First-principles data

Compound & Space group & Case & Functional & Remark & Result & experimental value \\
\hline
Na2Ca2C3O9 & Amm2 & - & DFT (LDA) & - & calculated largest spacing between adjacent energy levels near the Fermi level 4.550 eV; calculated electronic gap between occupied and empty levels 4.550 eV & optical gap = 6.05 eV (powder, UV cutoff edge in diffuse reflectance) \\
CuI2Cl & #11 & - & DFT (r2SCAN) & - & directionally averaged hole effective mass (harmonic mean) 1.625 m_e; Hill-averaged shear modulus GH 10.16 GPa; VRH Young's modulus 26.14 GPa; Poisson's ratio (Hill) 0.286; polycrystalline longitudinal elastic wave velocity vl 2.664 km s⁻¹; polycrystalline transverse sound velocity 1.458 km s⁻¹ & - \\
W2TiSi2C5 & P3m1 & Sb substituting for Si (site 2 of 2), 1 in 8 & hybrid DFT (HSE06) & - & DOS near EF (about ±0.4 eV) 0.257 states/eV per atom & - \\
Tl2CrF6 & P-3m1 & (10-11) surface, 10.4 Å film & PBEsol+DMFT & - & max. long-lived d moment (PM state) 2.872 Bohr magnetons; largest instantaneous d-shell moment m_inst 3.011 Bohr magnetons & - \\
antifluorite lithium sulfide & #225 & (110) surface, 4.0 Å film & DFT (PBEsol) & - & E_vac − E_CBM 1.79 eV & - \\
FeSi-type RuSi & P213 & Ir substituting for Ru, 25% Ir & mBJ & doubtful: the moment doesn't fit the electron count, so bands are partly filled on this k-mesh & cell spin magnetic moment 0.520 Bohr magnetons; largest local magnetic moment (spin contribution) 0.143 Bohr magnetons & - \\
Sr2ZnSb2 & #36 & - & PET-MAD-S 1.6+D3(BJ) (machine-learned potential) & - & mean atomic volume 31.3 Å³/atom & - \\
Cd2MnNbO6 & #5 & - & MACE-MPA-0 (machine-learned potential) & not the ground state & bulk modulus B 115 GPa & - \\
Ag4Si & #114 & (001) surface, 8.6 Å film & DFT (LDA) & - & calculated bandgap 0.00 eV & - \\
InGaBP3 & Cm & - & DFT (r2SCAN) & - & calculated largest spacing between adjacent energy levels near the Fermi level 0.755 eV; calculated electronic gap between occupied and empty levels 0.755 eV & - \\
In3Al4As4Sb3 & #8 & neutral In_Sb center (site 1 of 3), 42-atom cell & DFT (PBEsol) & doubtful: the moment doesn't fit the electron count, so bands are partly filled on this k-mesh & cell spin magnetic moment 1.111 Bohr magnetons; largest local magnetic moment (spin contribution) 0.120 Bohr magnetons & - \\
PrCu2P2 & #129 & - & DFT (PBEsol) & - & mean atomic volume 15.6 Å³/atom & - \\